Simulation summary

MACE-MPA-0 (machine-learned potential) run on CaGe₂ (space group #139) finished: cell volume per atom = 22.4 A^3/atom
GGA-PBEsol run on Cd₂MnTe₃ (space group #8), +3% axial strain in the [010] direction finished: computed band gap = 1.04 eV
PBE+D3(BJ) run on I₇SeTa₃ (space group #186), under an applied pressure of 2 GPa finished: computed band gap = 0.55 eV
GGA-PBEsol run on Ti2InC (space group P63/mmc), +1.5% uniaxial strain along [11-20] finished: lattice constant c = 13.99 angstrom, mass density = 6.239 g/cc, nearest-neighbor distance averaged over all atoms = 2.326 angstrom, minimum first-shell coordination distance d_min of Ti = 2.102 angstrom, maximum first-shell bond length around titanium = 2.120 angstrom, mean transverse strain ε_trans = -0.283 % [experimental value: unstrained Ti2InC (P63/mmc): a = 3.134, c = 14.077 Å (polycrystal, X-ray diffraction), density 6.19 g/cm³ (X-ray diffraction)]
r²SCAN run on IrMoO₅ (space group #38), (001) biaxial strain, ε = +2.4% finished: electronic DOS in a window of about ±0.2 eV centered on the Fermi energy = 0.278 states/eV per atom, energy difference ΔE with respect to the unstrained lattice = 24.19 meV per atom, average in-plane stress (σxx + σyy)/2 (tensile > 0) = 12.04 GPa
PET-MAD-S 1.6 (machine-learned potential) run on AsO₃Ru (space group #160), (0001) biaxial strain, ε = -0.8% finished: cell volume per atom = 13.3 A^3/atom
GGA-PBEsol run on Co₆FeMn (space group #123) (remark: doubtful) finished: cell parameter a = 3.461 angstrom, lattice constant c = 6.947 angstrom, mass density = 9.267 g/cc, nearest-neighbor distance averaged over all atoms = 2.437 angstrom, minimum first-shell coordination distance d_min of Co = 2.433 angstrom, maximum first-shell bond length around cobalt = 2.470 angstrom
r²SCAN run on HfSSe, atomically thin sheet, +1.6% equibiaxial in-plane strain finished: energy difference ΔE with respect to the unstrained lattice = 5.761 meV per atom, avg. in-plane σ2D (tension > 0) = 1.481 N/m
LAK run on Cl₉In₅ (space group #167), (0001) biaxial strain, ε = +1.2% finished: CBM effective mass = 0.63 m₀
GGA-PBEsol run on Hf3C2 (space group P63/mmc), at 8 GPa finished: cell parameter a = 3.212 angstrom, lattice constant c = 15.96 angstrom, mass density = 13.03 g/cc, nearest-neighbor distance averaged over all atoms = 2.210 angstrom, mean distance between the Hf site and its first-shell neighbors = 2.245 angstrom
PET-OMAD-S (machine-learned potential) run on HfTi3Si4 (space group Pm), +1.5% biaxial strain in the (001) plane, other dimensions held finished: energy difference ΔE with respect to the unstrained lattice = 7.279 meV per atom, average in-plane stress (σxx + σyy)/2 (tensile > 0) = 4.976 GPa
revPBE run on As₂Ni₄Ti (space group #136), -1.5% axial strain in the [110] direction finished: electronic DOS in a window of about ±0.4 eV centered on the Fermi energy = 0.792 states/eV per atom
PET-OMAD-S (machine-learned potential) run on zincblende MgTe finished: speed of sound (longitudinal, polycrystalline) = 3.722 km s⁻¹, transverse sound velocity vt of the polycrystalline aggregate = 1.549 km s⁻¹, Debye temperature derived from elastic moduli = 162.1 K
MACE-MPA-0 (machine-learned potential) run on ordered Hf₀.₅Ti₀.₅S₂ (space group #115) (remark: without LO-TO splitting) finished: highest-frequency Γ mode without LO–TO splitting = 329 1/cm
GGA-PBEsol run on IrCo2Ga3 (space group P4/mmm), at 3 GPa finished: net magnetic moment μ = 0.09 μ_B/atom
PBE+U run on CoGd₄In (space group #216) finished: net magnetic moment μ = 4.92 μ_B/atom